Computed values

half-Heusler HfPdSn was studied in PBE0, where its theoretical minimum direct band gap equals 2.40 eV.
RbPb₂Br₅ (I4/mcm, #140) (structure relaxed with r2SCAN+rVV10) was studied in HSE06 with spin-orbit coupling, where its theoretical minimum direct band gap equals 3.34 eV. Measurements on it find an optical gap of 3.36 eV (tetragonal (NH4)Pb2Br5 type, powder, 300 K, diffuse reflectance UV-Vis).
Ba₄B₁₁O₂₀F (Cmc2₁, #36) (r2SCAN-optimized structure) was studied in PBEsol-1/2, where its theoretical minimum direct band gap equals 7.69 eV.
Within r2SCAN meta-GGA, K₂Sn₂S₅ (C2/c, #15) is found to have a theoretical minimum direct band gap of 2.09 eV.
Within r²SCAN0, double perovskite Ba₂EuSbO₆ is found to have a theoretical minimum direct band gap of 5.16 eV.
Within HSE06 hybrid DFT, vysotskite (PdS) (P4₂/m, #84) is found to have a theoretical minimum direct band gap of 1.11 eV. When it is measured, the band gap is 1.6 eV.
Within HSE06 with spin-orbit coupling, K₃Cu₃Th₂S₇ (Cmcm, #63) (r2SCAN-optimized structure) is found to have a theoretical minimum direct band gap of 2.32 eV. When it is measured, the optical gap is 2.49 eV (at an unstated temperature, by optical spectroscopy).
Within HSEsol, NaSc(SeO₃)₂ (Pnma, #62) is found to have a theoretical minimum direct band gap of 5.42 eV. As measured, it has an optical gap of 5.5 eV (298 K, UV-vis diffuse reflectance).